formula, space group, system, theory, volume per atom [A^3/atom], measured
4H-carborundum, -, (10-10) plane strained biaxially by -1.5%, OFR2, 10.2, unstrained SiC (R3m): volume = 10.36 Å³/atom (diffraction)
Cu2GaBS4, I-4, -, PBEsol, 16.0, -
CdTiN2, R-3m, -, r2SCAN, 11.3, -
Ba2GaAl, R3m, -, r2SCAN, 40.6, -
Rh2LiSi2, P4/mbm, -, LDA, 13.1, -
Cu3Au-type CrPt3, -, (001) plane strained biaxially by +1.5%, LDA, 14.3, unstrained CrPt3 (Pm-3m): volume = 14.52 Å³/atom (diffraction)
beta-cristobalite-type germanium(IV) oxide, I-42d, -, PET-OMAD-S (machine-learned potential), 16.1, GeO2 (P42/mnm): volume = 9.22 Å³/atom (diffraction)
YFI2, P63/mmc, -1.5% biaxial strain in the (11-20) plane, r²SCAN+D3(BJ), 27.5, -
YCuGe, P63mc, -, PBEsol, 18.3, -
La3FeSb, P4mm, -, HSE06, 28.9, -
Y2RuAgC, P4/mmm, -, PBEsol, 18.7, -
Heusler TiCo2Al, -, +2% strain applied along the [110] axis, SevenNet-l3i5 (machine-learned potential), 12.5, -
ethenetetracarbonitrile, P21/c, at a pressure of 1 GPa, HSE06+D3(BJ), 14.2, -
full-Heusler TaFe2Al, Fm-3m, at 16 GPa, PET-MAD-S 1.6+D3(BJ) (machine-learned potential), 11.7, -
CdMg4SeTe4, I4/mmm, at a pressure of 4 GPa, AM05, 23.9, -
Nb4CuIn, I422, -, PBEsol, 17.4, -
La3YO, Pm-3m, at a pressure of 0.5 GPa, PBEsol, 26.2, -
SrCa2LaNi, P4/mmm, -2.25% biaxial strain in the (100) plane, vdW-DF-cx, 33.8, -
K2PtS2, Immm, -, r2SCAN, 24.2, volume = 23.82 Å³/atom (diffraction)
Zn4InGaO7, P63/mmc, (0001) plane strained biaxially by -1.2%, PBEsol, 11.6, -
LaHf2Ga2, I4/mmm, -, AM05, 22.6, -
lanthanum yttriate, P21/m, -, PBEsol, 14.6, -
chromium diarsenide, P63/mmc, -, r2SCAN, 17.2, -
V2AuC, R3m, -, r2SCAN, 12.4, -
CdZn4Se5, R3m, (0001) plane strained biaxially by -2.25%, vdW-DF2, 26.4, -
Mo2ReSSe5, Cm, -, r²SCAN+D3(BJ), 19.8, -
GeSi6C, R3m, -, GFN1-xTB (tight binding), 19.9, -
InBiTa2O8, P-1, +0.8% biaxial strain in the (001) plane, HSE06, 12.9, -
Ti2Ni3, C2/m, -, SevenNet-l3i5 (machine-learned potential), 12.8, -
Cs3KAu2Bi2, Pm, -, r2SCAN, 42.5, -
Hf4ZnSnO2, P-6m2, -, SevenNet-l3i5 (machine-learned potential), 16.6, -
rock-salt scandium(III) nitride, Fm-3m, -, HISS, 11.2, volume = 11.46 Å³/atom (diffraction)